Simulation summary

sodium titanium oxide Na₂Ti₆O₁₃ (space group C2/m), based on the r2SCAN crystal structure | HISS | calculated E_g^dir 5.41 eV [measured: band gap 3.5 eV (powder)]
KBO2 (space group R-3c) | HSEsol | calculated E_g^dir 5.88 eV
alpha′-Ga₂S₃ (space group Cc) | r2SCAN+D3 | calculated E_g^dir 2.38 eV [measured: band gap 3.2 eV]
K₂FeGe₃Se₈ (space group P2₁) | r2SCANh | calculated E_g^dir 2.02 eV [measured: band gap 1.95 eV (monoclinic)]
Li2In2SiSe6 (space group Cc), on the r2SCAN+rVV10 structure | an optimally tuned hybrid with spin-orbit coupling | calculated E_g^dir 3.03 eV [measured: band gap 2.54 eV (powder)]
SrHI₃O₉ (space group P2₁/c), based on the r2SCAN crystal structure | LC-ωPBE | calculated E_g^dir 9.83 eV
wolframite InTaO4 (space group P2/c), on the r2SCAN structure | r2SCANh | calculated E_g^dir 5.31 eV
niobium bromide Nb₃Br₈ (space group R3̄m) | HSE06+D3 | calculated E_g^dir 1.21 eV [measured: optical gap 0.37 eV (layer-dimerized low-temperature phase, single crystal, FTIR transmission spectroscopy)]
cubic BaF₂ | r2SCANh | calculated E_g^dir 8.51 eV [measured: smallest direct gap 11.0 eV (fluorite, single crystal, Γ15-Γ1 interband transition, above exciton peak, reflection spectra)]
potassium oxide K₂O₂ (space group Cmce) | HSE06+D3 | calculated E_g^dir 4.34 eV
Ni₃TeO₆ (space group R3) | rev-vdW-DF2 | calculated E_g^dir 0.36 eV [measured: optical gap 2.6 eV (roughly, the onset of strong interband transitions, at 4.2 and 300 K, from optical transmittance, on a single crystal)]
CsBiGeS₄ (space group P2₁/c) | r2SCAN0 | calculated E_g^dir 3.89 eV
NiTa2O6 (space group P42/mnm) | HSE06 | calculated E_g^dir 4.52 eV
pyrochlore Sn₂Ta₂O₇ | revPBE | calculated E_g^dir 1.69 eV
cesium cadmium gold sulfide CsCdAuS₂ (space group Cmme) | r2SCAN, corrected for spin-orbit coupling | calculated E_g^dir 2.66 eV
LaCuOS (space group P4/nmm) | LAK | calculated E_g^dir 2.13 eV [measured: band gap 3.14 eV (tetragonal layered LaCuOS-type, powder, optical absorption edge)]
potassium rhenium hydride K₂ReH₉ (space group P6̄2m), based on the r2SCAN crystal structure | HSE06 with spin-orbit coupling | calculated E_g^dir 6.41 eV
Mn2Al3Si3O11(OH)3 (space group P21/m) | HSEsol | calculated E_g^dir 5.08 eV
La3CuGeSe7 (space group P63) | HSEsol | calculated E_g^dir 2.22 eV [measured: band gap 2.0 eV (hexagonal, approximate value)]
Na3As-type Na₃Sb | r2SCAN0 | calculated E_g^dir 1.91 eV [measured: band gap 1.1 eV (hexagonal, n-type photocathode)]
Ba2InSbSe5 (space group Cmc21), on the r2SCAN+rVV10 structure | LC-ωPBE | calculated E_g^dir 6.24 eV
barium magnesium fluoride BaMgF₄ (space group Cmc2₁) | HSE06 | calculated E_g^dir 9.23 eV [measured: optical gap 9.5 eV (absorption onset from transmission and excitation spectra)]
α-PbAlO(BO₃) | r2SCANh | calculated E_g^dir 4.20 eV
lead bismuth selenide Pb₇Bi₄Se₁₃ (space group C2/m), r2SCAN+rVV10 optimized structure | r2SCAN0 | calculated E_g^dir 1.72 eV [measured: band gap 0.29 eV (monoclinic)]
Bi₃O₄Cl (space group C2/c), based on the r2SCAN crystal structure | DD-r2SCANH with spin-orbit coupling | calculated E_g^dir 4.03 eV
chalcopyrite AgAlTe₂, r2SCAN+rVV10 optimized structure | evGW0 | calculated E_g^dir 2.44 eV [measured: band gap 2.3 eV]
Ag₂GeS₃ (space group Cmc2₁), based on the r2SCAN crystal structure | TASK | calculated E_g^dir 1.72 eV [measured: smallest direct gap 2.13 eV (powder, UV-vis diffuse reflectance)]
α-NaVO₃ (space group C2/c) | vdW-DF-cx | calculated E_g^dir 3.25 eV [measured: band gap 3.1 eV (powder, 295 K, diffuse reflectance)]
chalcopyrite AgAlS₂ (space group I4̄2d), based on the r2SCAN crystal structure | an optimally tuned hybrid with spin-orbit coupling | calculated E_g^dir 3.83 eV [measured: band gap 3.19 eV (single crystal, 300 K, thermoreflectance)]
AsSeI (space group P2₁/c) | HSE06+D3 | calculated E_g^dir 1.98 eV
defect chalcopyrite HgGa2S4 (space group I-4), on the r2SCAN structure | G0W0 from PBE | calculated E_g^dir 2.67 eV [measured: smallest direct gap 2.85 eV (single crystal, 300 K, approximate, onset of direct transitions, Schottky barrier photosensitivity spectrum)]
potassium silver vanadium oxide KAg₁₁V₄O₁₆ (space group Pbca) | revPBE | calculated E_g^dir 1.20 eV